First-principles data

Within HSE06, nickel carbonate [R-3c, rhombohedral] is found to have a volume of 9 Å³/atom. As measured, NiCO3 (R-3c) has a volume of 9.05 Å³/atom (diffraction).
Within MACE-MPA-0 (a learned potential that was trained on PBE), at its own relaxed structure and not DFT's, Heusler Co2MnSi [Fm-3m] is found to have a volume of 11 Å³/atom. In experiments on it, the volume is 11.09 Å³/atom (diffraction).
Within B3LYP, chalcopyrite cadmium silicon arsenide is found to have a volume of 25 Å³/atom.
Os2Si3 [Pbcn] was studied in vdW-DF-cx, where its volume equals 14 Å³/atom. Experiment gives it a volume of 13.74 Å³/atom (diffraction).